Calculated properties

When PbThSi2O8 (I-4m2, tetragonal) is calculated with r2SCAN+rVV10, the ΔEf is -2.75 eV/atom. When ThCu2Sn2 (P4/nmm, tetragonal) is calculated with r2SCAN, the mass density is 9.54 g/cc, the signed distance to the hull of all other phases (positive above) is 12 meV/atom, the cohesive energy Ec is 4.42 eV/atom and the D(EF) is 0.22 per eV per atom. When δ-uranyl oxide(1 0 0) is calculated with r2SCAN+rVV10, the VBM depth below vacuum (semi-local functional) is 7.18 eV and the depth of the conduction band minimum below the vacuum level in semilocal DFT is 5.34 eV. When the compound ZrRu (B2) with ruthenium richness equal to 0.2 is calculated with PBE (five facets), the contribution of {100} facets to the total surface area is 21.0 %, the average electronic work function (EWF) is 3.25 eV and the mean surface stress ⟨f⟩ is 2.15 N/m. When TlBi2O4Cl (P4/mmm, tetragonal) is calculated with r2SCAN+rVV10, the atomic volume is 16.5 Å³/atom. When La3Mg3Ni2Au(0 1 0) (Pnma, orthorhombic) (no spin) is calculated with r2SCAN, the WF is 2.96 eV. We ran r2SCAN on Gd5Pt3 (P63/mcm, hexagonal) and found that its mass density is 11.45 g/cc, its signed distance to the hull of all other phases (positive above) is 38 meV/atom, its cohesive energy Ec is 5.62 eV/atom and its D(EF) is 0.79 per eV per atom. When Cu4AuSc5O10(10-110) (R-3m, rhombohedral) is calculated with r2SCAN, the VBM depth below vacuum (semi-local functional) is 4.75 eV and the depth of the conduction band minimum below the vacuum level in semilocal DFT is 2.37 eV. We ran r2SCAN on CuScO2 doped to 10^16.6 cm⁻³ with magnesium, grown at 880 °C in 10^−1 bar of hydrogen with anion and copper shares of 1 and 1 respectively, and subsequently annealed at 700 °C (remark: hydrogen from H2 or its compound with the anion, whichever gives it the lower chemical potential) and found that its EA − EV is 0.256 eV. We ran r2SCAN+rVV10 on RbCu2Si(0001) (P63/mmc, hexagonal) and found that its surface energy σ is 0.51 J m-2. We ran PBEsol on Si: silicon with 1 B and 1 F added, and 3 Si removed, in charge state −1, structure 090cbe and found that its energy relative to the initial configuration is -0.48 eV. When SbO(AsO4) (C2/c, monoclinic) is calculated with r2SCAN, the atomic volume is 13.4 Å³/atom. In experiments on SbO(AsO4) (P212121), the volume is 14.04 Å³/atom (diffraction). We ran PBEsol on MgV2Rh2 (I4/mmm, tetragonal) and found that its ΔEf is -0.43 eV/atom. When 6R-tantalum(IV) sulfide (R3m, rhombohedral) is calculated with rev-vdW-DF2, the barrier height for layer gliding is 2.51 meV/Å^2 and the interlayer slip barrier (harder-to-shear interface if there are two) is 3.32 meV/Å^2. When alpha-cadmium orthotellurate(0 0 1) is calculated with PET-MAD, on structures that it relaxed and DFT didn't (remark: on (001), nearest to Cd and O), the dissociative adsorption barrier of gas-phase H2 (MLIP, on MLIP-relaxed structures) is 0.04 eV, the H2 dissociation barrier from the adsorbed state, with energies and relaxed structures from a machine-learned interatomic potential is 0.23 eV, the ETS for H2 dissociation (relaxed and evaluated with an ML potential) is 0.04 eV and the H2 dissociation final-state energy EFS (adjacent fragments, ML potential energies and geometries) is -0.63 eV. We ran PBE on BaAu (P-6m2, hexagonal) and found that its net spin moment is 0.00 μ_B/atom. We ran r2SCAN on CsPbF3 (R3c) and found that its mass density is 5.97 g/cc, its signed distance to the hull of all other phases (positive above) is -15 meV/atom and its cohesive energy Ec is 3.93 eV/atom. When CsPbF3 (Pm-3m) is measured, the density is 6 g/cm³. When Pd5TlP (P4/mmm, tetragonal) is calculated with r2SCAN, the atomic volume is 15.9 Å³/atom. When NaZnAlF6 (Imma, orthorhombic) is calculated with r2SCAN, the mass density is 3.06 g/cc, the signed distance to the hull of all other phases (positive above) is 41 meV/atom and the cohesive energy Ec is 4.50 eV/atom. When the (001) surface of ThZr3Te (I4/mmm) is calculated with r2SCAN+rVV10, the surface energy σ is 1.22 J m-2. When wurtzite zinc(II) oxide is calculated with HSE06, the computed energy band gap is 2.53 eV. In the lab, ZnO (P63mc) shows a band gap of 3.37 eV (wurtzite). When DyScGa6 (Fm-3m) is calculated with BEEF-vdW, the ΔEf is -0.48 eV/atom. When RbLiO (Pnma, orthorhombic) is calculated with r2SCAN, the net spin moment is 0.00 μ_B/atom. We ran r2SCAN on TlTeF5 (Pbcm, orthorhombic) and found that its EST (hole) is 1.33 eV and its depth of the in-gap state of the self-trapped hole is 2.90 eV.